Calculated properties

| Compound | Space group | System | Method | Remark | Result | observed |
|---|---|---|---|---|---|---|
| rock-salt NiO | - | - | DFT (PBEsol) | doubtful | near-Fermi-level density of states (DOS, window half-width ≈ 0.2 eV) 0.908 states/eV per atom; Fermi velocity averaged over the Fermi surface 4.219 10⁵ m/s; isotropic shear modulus μ (Hill approximation) 50.99 GPa; modulus of elasticity (Hill average) 142.7 GPa; elastic stiffness constant C11 337.6 GPa; elastic stiffness constant C12 184.8 GPa | shear modulus 90.77 GPa (single crystal, 298 K), Young's modulus 220 GPa (298 K, fully dense), C11 344.6 GPa (bunsenite, single crystal, 298 K), C12 125 GPa (NaCl-type, 296 K) |
| Si3C2Ge | P3m1 | - | revTPSS | doubtful | near-Fermi-level density of states (DOS, window half-width ≈ 0.4 eV) 0.146 states/eV per atom | - |
| TiNbV2N4 | P3m1 | -3% biaxial strain parallel to (0001) | DFT (PBEsol) | - | mean atomic volume 10.3 Å³/atom | - |
| PbVCSn | P3m1 | - | DFT-LDA | - | near-Fermi-level density of states (DOS, window half-width ≈ 0.2 eV) 0.865 states/eV per atom; Fermi velocity averaged over the Fermi surface 2.336 10⁵ m/s; spin polarization P close to the Fermi level 47.98 %; highest spin magnetic moment among all atomic sites 1.142 μB | - |
| ReSSe | - | sheet | DFT (PBEsol) | - | formation energy per atom -0.35 eV atom⁻¹ | - |
| TiMoN2 | P3m1 | - | DFT (PBEsol) | - | near-Fermi-level density of states (DOS, window half-width ≈ 0.2 eV) 0.420 states/eV per atom; Fermi velocity averaged over the Fermi surface 2.498 10⁵ m/s | - |
| Ni2GeSi | P2_1 | +2% biaxial strain in (001), no Poisson relaxation | PET-OMat-S (machine-learned potential) | - | E_strained − E_unstrained 9.084 meV/atom; average of the two in-plane principal stresses (tension taken as positive) 5.565 GPa | - |
| Hf2Zr3VN6 | C2 | +3% axial strain in the [010] direction | DFT (PBE) | - | theoretical band gap 0.00 eV | - |